SevenNet-l3i5 (machine-learned potential) gives TaNiPt [C2/m] (2 + 2 superlattice) an arithmetic mean of the Voigt and Reuss shear moduli of 47.47 GPa, a Young's modulus E in the Hill approximation of 132.8 GPa, a νH of 0.398, a longitudinal wave velocity of the polycrystalline aggregate of 4.165 km s⁻¹, a polycrystalline transverse sound velocity of 1.713 km s⁻¹ and an elastic Debye temperature θD of 234.7 K.
HSE predicts that hexagonal ordered Ta₀.₅Nb₀.₅B₂ [P6/mmm, no. 191] (superlattice period 1 + 1) has an atomic volume of 9.1 A^3/atom.
MACE-MPA-0 (machine-learned potential) predicts that tetragonal CuIrTi₄ [P4/mmm, no. 123] has a bulk modulus B0 of 158 GPa.
r²SCAN predicts that YAuCd [P4/mmm] has a DOS near EF (about ±0.4 eV) of 0.416 states/eV per atom.
HSE gives orthorhombic As₂CrMn [Pmn2₁, no. 31] (remark: doubtful: it relaxed to a cell whose proportions differ from the given one's by over 8%) a DOS near EF (about ±0.4 eV) of 0.234 states/eV per atom, a spin polarization near the Fermi level of 82.10 % and a maximum site-projected spin moment of 4.157 μ_B.
WC predicts that tetragonal Pb₅S₆Sn [P4/mmm, no. 123] (remark: doubtful: it includes the strain energy of another functional's geometry) has an enthalpy of formation of -0.53 eV per atom.
PET-OMat-S (machine-learned potential) gives orthorhombic AuRhSr₄ [Pmmn, no. 59] (superlattice period 2 + 2) an enthalpy of formation of -0.35 eV per atom.
r²SCAN+SOC predicts that tetragonal AlTa₄TiW₂ [P4/mmm, no. 123] (superlattice period 1 + 1) has a DOS near EF (about ±0.4 eV) of 0.848 states/eV per atom.
r²SCAN gives monoclinic ordered Ta₀.₅Nb₀.₅As₂ [P2/c, no. 13] (superlattice period 2 + 2) an atomic volume of 18.1 A^3/atom.
rSCAN predicts that tetragonal GaSn₂Zr [I4/mmm, no. 139] has a DOS near EF (about ±0.4 eV) of 0.613 states/eV per atom.
MACE-MPA-0 (machine-learned potential) gives monoclinic AsPTe₄Y₆ [P2/m, no. 10] (superlattice period 1 + 1) a bulk modulus B0 of 65 GPa.
MS-PBEl predicts that orthorhombic Ag₃Cu₂Sc [Imm2, no. 44] (remark: doubtful: it includes the strain energy of another functional's geometry) has an enthalpy of formation of -0.14 eV per atom.
WC gives tetragonal ordered FeCo₂Al₀.₅Ga₀.₅ [P4/mmm, no. 123] (superlattice period 1 + 1) a magnetization M of 1.24 μB/atom.
r²SCAN predicts that monoclinic BiNb₂O₈Sb [Cm, no. 8] (superlattice period 2 + 2) has a mass per unit volume of 6.434 g/cm3, a ⟨dNN⟩ of 1.995 angstrom, a lattice parameter a of 15.13 angstrom, a unit-cell parameter b of 3.896 angstrom, a c-axis length of 11.29 angstrom and a ∠(a, c) of the conventional cell of 90.09 degrees.
r²SCAN predicts that tetragonal Al₂Co₃Ni [P4/mmm, no. 123] has a DOS near EF (about ±0.4 eV) of 0.647 states/eV per atom, a spin polarization near the Fermi level of -54.72 % and a maximum site-projected spin moment of 1.314 μ_B.
r²SCAN gives rhombohedral BSc₃ [R-3m, no. 166] an enthalpy of formation of 0.03 eV per atom.
r²SCAN predicts that trigonal BaHMgP [P3m1, no. 156] has an electron effective mass of 0.43 m₀.
r²SCAN gives orthorhombic CNZr₂ [Pmmn, no. 59] (superlattice period 2 + 2) a mean interatomic distance between carbon and its 6 nearest neighbouring atoms of 2.316 angstrom.
r²SCAN+D3(BJ) predicts that monoclinic MoNbS₈TaZr [Cm, no. 8] (superlattice period 1 + 1) has a mean interatomic distance between tantalum and its 6 nearest neighbouring atoms of 2.467 angstrom and a mean interatomic distance between niobium and its 6 nearest neighbouring atoms of 2.466 angstrom.
HSE predicts that full-Heusler Fe2TiGe [Fm-3m] has a lattice parameter a of 5.714 angstrom, a mass per unit volume of 8.266 g/cm3, a ⟨dNN⟩ of 2.474 angstrom and a mean interatomic distance between germanium and its 8 nearest neighbouring atoms of 2.474 angstrom.
r²SCAN predicts that hexagonal TaTi [P-6m2, no. 187] (superlattice period 1 + 1) has an atomic volume of 17.9 A^3/atom.
WC gives CuNiO2 [Pmmm] (1 + 1 superlattice) a DOS near EF (about ±0.4 eV) of 0.552 states/eV per atom.
GGA-PBEsol predicts that hexagonal SbSnTi₄ [P-6m2, no. 187] (superlattice period 1 + 1) has an atomic volume of 17.6 A^3/atom.
Experimentally, PtTi3 (Pm-3n) has a volume of 15.91 Å³/atom (diffraction). EAM (force field) gives cubic PtTi₃ [Pm-3m, no. 221] an atomic volume of 16.9 A^3/atom.
HSE predicts that orthorhombic AlSn₂Y₂ [Immm, no. 71] (remark: doubtful: it includes the strain energy of another functional's geometry) has an enthalpy of formation of -0.68 eV per atom.
MACE-MPA-0 (machine-learned potential) predicts that monoclinic CrLi₂Se₄Ti [P2/m, no. 10] has an arithmetic mean of the Voigt and Reuss shear moduli of 27.64 GPa, a Young's modulus E in the Hill approximation of 69.67 GPa, a maximum zone-centre phonon frequency ω_max of the modelled cell of 266.2 1/cm, a νH of 0.260, a longitudinal wave velocity of the polycrystalline aggregate of 4.265 km s⁻¹ and a polycrystalline transverse sound velocity of 2.428 km s⁻¹.
GGA-PBEsol predicts that tetragonal CePt₄ [I4/mmm, no. 139] has an optical reflectance for 589 nm light of 62.17 %, a refractive index at a wavelength of 589 nm of 4.035, a k (589 nm) of 4.161, a refractive index at a wavelength of 193 nm of 1.221 and a k (193 nm) of 1.985.
r²SCAN+SOC gives Sc2AuTl [P4/mmm] a DOS near EF (about ±0.4 eV) of 0.765 states/eV per atom.
MACE-MPA-0 (machine-learned potential) gives AgCuAuBr4 [I-4] (remark: doubtful: it relaxed to a cell whose proportions differ from the given one's by over 8%) a maximum zone-centre phonon frequency ω_max of the modelled cell of 157.6 1/cm.
HSE gives tetragonal AmBrO [P4/nmm, no. 129] a maximum site-projected spin moment of 5.971 μ_B.
r²SCAN gives CdPbP2 [I-42d] a lattice parameter a of 6.015 angstrom, a c-axis length of 11.97 angstrom, a mass per unit volume of 5.852 g/cm3, a ⟨dNN⟩ of 2.590 angstrom and a mean interatomic distance between phosphorus and its 4 nearest neighbouring atoms of 2.600 angstrom.
LAK gives monoclinic N₂Ra [C2/c, no. 15] (remark: doubtful: it includes the strain energy of another functional's geometry) an enthalpy of formation of -0.52 eV per atom.